1. LaAu2Sn2 [I4/mmm]: HSEsol (remark: without LO-TO splitting) highest-frequency Γ mode without LO–TO splitting 206 1/cm
2. intermetallic Ru2CuAl3 [Cmmm, No. 65], at a pressure of 5 GPa: DFT (PBEsol) (remark: without LO-TO splitting) highest-frequency Γ mode without LO–TO splitting 408 1/cm
3. Bi4As2Se3S [Cm, No. 8]: r2SCAN meta-GGA (remark: without LO-TO splitting) highest-frequency Γ mode without LO–TO splitting 282 1/cm
4. NbRb2SeCl5 [I4mm, No. 107]: optB88-vdW (remark: without LO-TO splitting) highest-frequency Γ mode without LO–TO splitting 337 1/cm
5. AlB3As4 [R3m, No. 160]: DFT (PBEsol) (remark: without LO-TO splitting) highest-frequency Γ mode without LO–TO splitting 674 1/cm
6. BaSeSO6 [R3, No. 146], (0001) plane strained biaxially by +1.6%: HSE06+D3 (remark: without LO-TO splitting) highest-frequency Γ mode without LO–TO splitting 1262 1/cm
7. intermetallic Au3Ag2 [C2/m, No. 12], (001) in-plane biaxial strain of +2.4%, no out-of-plane cell relaxation: DFT (PBEsol) (remark: without LO-TO splitting) highest-frequency Γ mode without LO–TO splitting 137 1/cm
8. Al4NP2Sb [P-4m2, No. 115], (110) in-plane biaxial strain of +1.6%, no out-of-plane cell relaxation: HSE06 hybrid DFT (remark: without LO-TO splitting) highest-frequency Γ mode without LO–TO splitting 494 1/cm
9. intermetallic NbZn2Ga [P4/mmm, No. 123], uniaxially strained by -1.5% along [100]: r2SCAN meta-GGA (remark: without LO-TO splitting) highest-frequency Γ mode without LO–TO splitting 258 1/cm
10. VGa [Cmcm]: HSE06 hybrid DFT (remark: without LO-TO splitting) highest-frequency Γ mode without LO–TO splitting 324 1/cm
11. beryllium mercury zinc selenide (BeHgZnSe3) [Imm2, No. 44]: PET-OMat-S (machine-learned potential) (remark: without LO-TO splitting) highest-frequency Γ mode without LO–TO splitting 471 1/cm
12. HgZn3S3Te [Pmm2, No. 25]: DFT (PBEsol) (remark: without LO-TO splitting) highest-frequency Γ mode without LO–TO splitting 299 1/cm
13. cesium neodymium oxide (CsNdO2) [R-3m, No. 166], at a pressure of 2 GPa: DFT (PBEsol) (remark: doubtful: the run may have ended in a false, metastable or unconverged electronic or spin state; without LO-TO splitting) highest-frequency Γ mode without LO–TO splitting 422 1/cm
14. GaInCuNaTe4 [I-4, No. 82], fixed AgCuInGaTe4 cell: PET-OMAD-S (machine-learned potential) (remark: without LO-TO splitting) highest-frequency Γ mode without LO–TO splitting 222 1/cm
15. Ti4S5Te3 [P3m1, No. 156], fixed Sn4S5Te3 cell: rVV10 (remark: without LO-TO splitting) highest-frequency Γ mode without LO–TO splitting 281 1/cm
16. francium potassium iodide (FrKI2) [R-3m, No. 166]: BEEF-vdW (remark: without LO-TO splitting) highest-frequency Γ mode without LO–TO splitting 99 1/cm
17. cadmium zinc oxide (CdZn3O4) [P-4m2, No. 115], [001] axis strained by +1%, remaining dimensions unchanged: DFT (PBEsol) (remark: without LO-TO splitting) highest-frequency Γ mode without LO–TO splitting 517 1/cm
18. Cd2MgSeTe2 [Cm, No. 8], at a pressure of 2 GPa: r2SCAN meta-GGA (remark: without LO-TO splitting) highest-frequency Γ mode without LO–TO splitting 300 1/cm
19. intermetallic YMgZnAl [F-43m, No. 216], at a pressure of 1.5 GPa: r2SCAN meta-GGA (remark: without LO-TO splitting) highest-frequency Γ mode without LO–TO splitting 272 1/cm
20. Ti2N2O [I4/mmm]: r2SCAN meta-GGA (remark: without LO-TO splitting) highest-frequency Γ mode without LO–TO splitting 777 1/cm
21. intermetallic Ta9Sn2Pb [C2/m, No. 12], (100) plane strained biaxially by -3.6%: PET-OMAD-S (machine-learned potential) (remark: without LO-TO splitting) highest-frequency Γ mode without LO–TO splitting 213 1/cm
22. thallium magnesium copper sulfide (TlMgCuS2) [P2/c, No. 13], at a pressure of 1.5 GPa: PET-OMAD-S (machine-learned potential) (remark: without LO-TO splitting) highest-frequency Γ mode without LO–TO splitting 408 1/cm
23. Bi2O2Se [I4/mmm], +3% biaxial strain in the (100) plane: DFT-LDA (remark: without LO-TO splitting) highest-frequency Γ mode without LO–TO splitting 432 1/cm
24. InAl3N2As2 [Cm]: MACE-MPA-0 (machine-learned potential) (remark: doubtful: it relaxed to a cell whose proportions differ from the given one's by over 8%; without LO-TO splitting) highest-frequency Γ mode without LO–TO splitting 502 1/cm
25. Pd2SSe [P-4m2, No. 115]: r2SCAN meta-GGA (remark: without LO-TO splitting) highest-frequency Γ mode without LO–TO splitting 382 1/cm
26. wurtzite ZnTe [P63mc, No. 186], uniaxially strained by +0.75% along [11-20]: DFT (PBEsol) (remark: without LO-TO splitting) highest-frequency Γ mode without LO–TO splitting 183 1/cm [observed: unstrained ZnTe (zinc blende, F-43m): highest zone-centre phonon = 177 cm⁻¹ (single crystal, 300 K, off-resonance Raman)]
27. MnVCo6Si4 [C2/m], on the lattice of MnVCo6Ga4: SevenNet-0 (machine-learned potential) (remark: without LO-TO splitting) highest-frequency Γ mode without LO–TO splitting 298 1/cm
28. SnPb4Se2Te3 [R3m, No. 160], (0001) plane strained biaxially by -1.5%: DFT (PBEsol) (remark: without LO-TO splitting) highest-frequency Γ mode without LO–TO splitting 143 1/cm
29. 9R-BaRuO3 [R-3m], -3.6% uniaxial strain along [11-20]: PET-OMat-S (machine-learned potential) (remark: without LO-TO splitting) highest-frequency Γ mode without LO–TO splitting 609 1/cm [observed: unstrained BaRuO3 (9-layer polytype, R-3m): highest zone-centre phonon = 625 cm⁻¹ (single crystal, 300 K, Raman scattering)]
30. Hg4Se3Te [Cm, No. 8]: PET-MAD-S 1.6 (machine-learned potential) (remark: without LO-TO splitting) highest-frequency Γ mode without LO–TO splitting 170 1/cm
31. intermetallic LaAg2Pt3 [Cmmm, No. 65]: MACE-MPA-0 (machine-learned potential) (remark: without LO-TO splitting) highest-frequency Γ mode without LO–TO splitting 221 1/cm
32. barium magnesium silver germanide (BaMgAgGe2) [I-4m2, No. 119]: PET-OMAD-S (machine-learned potential) (remark: without LO-TO splitting) highest-frequency Γ mode without LO–TO splitting 244 1/cm